| formula | symmetry | case | theory | remark | result | measured |
|---|---|---|---|---|---|---|
| SrPbSnTiO₆ | I4̄, tetragonal | - | SevenNet-l3i5 (machine-learned potential) | - | lowest optical-branch frequency at the BZ center (negative for an imaginary mode) -47.76 cm-1 | - |
| PbSiO₃ | Cmcm, orthorhombic | - | rev-vdW-DF2 | doubtful: it includes the strain energy of another functional's geometry | enthalpy of formation -2.02 eV atom⁻¹ | PbSiO3 (alamosite, P2/c): formation enthalpy -273.83 kcal/mol |
| PtInAl | F4̄3m, cubic | (001) biaxial strain, ε = +2.4% | LDA | without LO-TO splitting | top zone-centre optical mode 246 cm-1 | - |
| SrMnP₂ | P4/nmm, tetragonal | - | PBE | not the ground state | density of states N(E) averaged over approximately EF ± 0.2 eV 0.819 states/eV per atom; maximum local spin moment 1.878 μB | - |
| InGa₄AsSb₄ | R3m, rhombohedral | under biaxial strain of +2% in the (0001) plane, other dimensions fixed | PBEsol | - | density of states N(E) averaged over approximately EF ± 0.2 eV 0.057 states/eV per atom; E_strained − E_unstrained 7.973 meV/atom; average in-plane stress (σxx + σyy)/2 (tensile > 0) 2.236 GPa | - |
| ordered W₀.₅Mo₀.₅S₂ | - | ultrathin sheet, +1% in-plane uniaxial strain perpendicular to the shortest lattice vector | PET-OMat-S (machine-learned potential) | - | lowest optical-branch frequency at the BZ center (negative for an imaginary mode) 140.3 cm-1 | - |
| PbBi | P4/mmm, tetragonal | (110) biaxial strain, ε = -3% | PET-OMAD-S (machine-learned potential) | - | V/N 29.9 Å^3/atom | - |
| Y₂Ga₃N₅ | Immm, orthorhombic | - | LDA | doubtful: it includes the strain energy of another functional's geometry | enthalpy of formation -0.88 eV atom⁻¹ | - |
| CrSnTe₃ | R3̄, rhombohedral | - | rev-vdW-DF2 | - | V/N 29.5 Å^3/atom | - |
| NbWO₄ | Cmmm, orthorhombic | (001) biaxial strain, ε = +2% | LAK | - | density of states N(E) averaged over approximately EF ± 0.2 eV 0.488 states/eV per atom | - |
| LuGd₂Ru₄Ge₄ | Immm, orthorhombic | - | PBE+U | - | maximum local spin moment 6.940 μB | - |
| cubic CdF₂ | - | - | PBEsol | - | shear modulus (VRH average) 29.56 GPa; polycrystalline Young's modulus (Hill) 81.26 GPa; second-order elastic constant C11 180.5 GPa; second-order elastic constant C12 71.62 GPa; second-order elastic constant C44 19.16 GPa | shear modulus 32.62 GPa (fluorite, 295 K, Hill average of single-crystal constants, ultrasonic pulse), C11 184 GPa (fluorite, single crystal, 295 K), C12 68 GPa (fluorite, single crystal, 300 K, ultrasonic), C44 21.8 GPa |